According to r2SCAN, Fr2Bi2O5 (P1) has a closest Bi–O contact distance of 1.99 Å and a closest Fr–O contact distance of 2.95 Å.
According to r2SCAN, KTiS2 (#166) has a Ti quadrupolar coupling magnitude of 3.50 MHz, a highest NQR transition frequency for Ti of 0.750 MHz, a main component V_zz of the EFG tensor at S of -0.97 ×10²¹ V/m², an asymmetry parameter of the electric field gradient at S of 0.00, a S quadrupolar coupling magnitude of 1.62 MHz and a highest NQR transition frequency for S of 0.811 MHz.
According to r2SCAN, AgCuF3 (#194) has a m_n* parallel to the (001) plane of 2.7 m₀ and an electron effective mass along the c axis of 4.0 m₀.
According to r2SCAN, SrCaAl2 (Amm2) has a g(E_F) of 0.64 per eV per atom.
According to r2SCAN+rVV10, CeBiNSe2 (#129) has a closest Ce–N contact distance of 2.30 Å and a closest Bi–Se contact distance of 2.65 Å.
According to r2SCAN, Cu8In3Sn (R3m) has a reflectivity (450 nm) of 71 %, a reflectivity (550 nm) of 72 %, a reflectivity (633 nm) of 72 % and a reflectivity (650 nm) of 73 %.
According to r2SCAN, the 121Sb Mössbauer spectrum of Ba3ScSb2O9 (P-3m1) has a Sb isomer shift relative to InSb of 2.65 mm/s, a Sb quadrupole interaction eQV_zz of 1.78 mm/s, a main component V_zz of the EFG tensor at Sb of -4.06 ×10²¹ V/m² and an asymmetry parameter of the electric field gradient at Sb of 0.00.
At the r2SCAN with spin–orbit coupling level, TlAgPb2Cl6 (#146) shows a valence-band spin-splitting energy of 9 meV, a coefficient α of the SOC-induced valence-band spin splitting of 0.11 eV Å, a SOC-induced conduction-band spin splitting of 380 meV and a spin-splitting coefficient α_CB of 1.3 eV Å.
According to GW (G0W0 from r2SCAN), β-Ca2SiO4 (#14) has a calculated band gap of 7.85 eV.
At the r2SCAN+rVV10 level, TeSe2 (C2) shows a m_e* (25° from [101]) of 0.10 m₀, a m_e* (5° from [10−1]) of 0.21 m₀ and a conduction-band effective mass along b of 0.25 m₀.
As measured, Ce3Ni2Si8 (Cmmm) has a volume of 17.04 Å³/atom (diffraction). According to r2SCAN, Ce3Ni2Si8 (#65) has a mean atomic volume of 17.5 Å³ per atom.
At the r2SCAN+rVV10 level, Ra2TeS (#166) shows a mean Ra Bader volume of 33.7 Å³, a mean Te Bader volume of 55.4 Å³ and a mean S Bader volume of 40.9 Å³.